DFT results

HSE06 with spin-orbit coupling where it matters, at 300 K gives chalcopyrite cadmium tin phosphide in I-42d, #122 a HSE06 hole DOS mass of 0.44 m_e. r2SCAN+U gives CrTiSbO6 in P42nm, #102 a cell volume per atom of 10.7 Å3/atom. DFT-r2SCAN predicts that CsLi2P in Pmmn, #59 has a ρ_calc of 2.92 g cm⁻³ and an E_hull (compound itself excluded from the hull) of -13 meV per atom. r2SCAN+rVV10 gives K2MgZnF6 in P4/mmm, #123 an electron density-of-states effective mass of 0.54 m_e, a hole density-of-states effective mass of 3.69 m_e, a closest approach in energy of the next band to the lowest conduction band in the vicinity of the CBM of 3.56 eV, a m*e along the lightest axis of 0.53 m_e, a heaviest principal electron mass of 0.57 m_e and a magnitude of the exchange splitting of the conduction band edge of 0.00 eV. r2SCAN+rVV10 predicts that In7AlP8 in F-43m, #216 has a formation energy per atom of -0.39 eV/atom. DFT-r2SCAN predicts that LiLaCuGe2 in I-4m2, #119 has a formation energy per atom of -0.65 eV/atom. DFT-r2SCAN gives Be15InSn16P32 in P-4, #81 a ρ_calc of 4.03 g cm⁻³, an E_hull (compound itself excluded from the hull) of 23 meV per atom, a cohesive energy of 3.70 eV/atom and a D(EF) of 0.10 per eV per atom. the study of adsorption in HSE06+D4 (starting from r2SCAN's structures) gives the (110) surface of B2 NiGa in Pm-3m a HSE06+D4 adsorption energy of oxygen of 0.71 eV, a HSE06+D4 adsorption energy of nitrogen of 1.16 eV and a HSE06+D4 adsorption energy difference (N minus O) of 0.45 eV. the study of a defect (r2SCAN+rVV10, against HSE06's band edges) gives As on Te's site in CdZnTe2 in I-42d a defect formation energy E_f (EF at midgap, most favorable chemical potentials) of 0.20 eV. r2SCAN+rVV10 gives the (12-30) facet of Nb3Te4 in P63/m, #176 a surface formation energy of 0.78 J m-2. DFT-r2SCAN gives the (10-10) facet of hafnium nitride (HfN) in P63/mmc, #194 (slab: large) a r2SCAN-calculated oxygen adsorption energy ΔE_O of -2.846 eV. DFT-r2SCAN predicts that Y6Te2S3 in C2/m, #12 has a ρ_calc of 5.13 g cm⁻³, an E_hull (compound itself excluded from the hull) of 75 meV per atom, a cohesive energy of 5.22 eV/atom and a D(EF) of 0.33 per eV per atom. r2SCAN+rVV10 gives Cd2Ge2SbAs3 in C2, #5 a modulus of rigidity of 28 GPa and an elastic modulus of 73 GPa. DFT-r2SCAN gives the (121) surface of Hf5TaGe4 in P4/m an electron work function of 3.93 eV. DFT-r2SCAN gives GeSiS4 in I-4, #82 a ρ_calc of 2.72 g cm⁻³, an E_hull (compound itself excluded from the hull) of 9 meV per atom and a cohesive energy of 3.97 eV/atom. r2SCAN+rVV10 predicts that Y4BCl5 in C2/m has a bulk modulus K of 38 GPa. r2SCAN+rVV10 predicts that AgInTeS in I212121, #24 has a ρ_calc of 5.59 g cm⁻³, an E_hull (compound itself excluded from the hull) of 44 meV per atom and a cohesive energy of 3.26 eV/atom. DFT-r2SCAN gives kotulskite (palladium monotelluride) a cell volume per atom of 21.7 Å3/atom. In the lab, it shows a volume of 21.17 Å³/atom (diffraction). DFT-r2SCAN gives manganese gallium nitride (Mn3GaN) in Pm-3m, #221 an energy cost of the most favourable interchange of two atoms of different species of 2.19 eV. DFT-HSE06 predicts that Sn2Ta2O7 in Cmc21, #36 has a formation energy per atom of -2.25 eV/atom. DFT-r2SCAN predicts that a neutral Pt-site vacancy (VPt) in ScMnPt2 in I4/mmm, #139 (Pt-rich chemical potentials) has a formation energy E_f of 1.93 eV. DFT-HSE06 predicts that PtGeS in Pca21, #29 has a hole Fermi surface complexity factor (HSE06) of 3.2, a HSE06 hole effective mass along the lightest direction of 0.32 m_e, a HSE06-calculated hole mass mh along the highest-mass direction of 0.72 m_e, a smallest HSE06-calculated vertical energy distance from the hole band to the next band near the VB edge of 0.09 eV, an assured p-type complexity factor at the HSE06 level of 2.9 and an assured hole density-of-states effective mass (HSE06) of 0.88 m_e. DFT-r2SCAN predicts that the P interstitial (P_{i}) in MnP-type iridium monosilicide (remark: with one Si atom pushed out of its site) has a volume occupied by a single inserted P atom of 22.5 Å³. DFT (LDA) gives the (110) facet of Sc3HfSi8 in Pmm2, #25 a surface formation energy of 1.74 J m-2.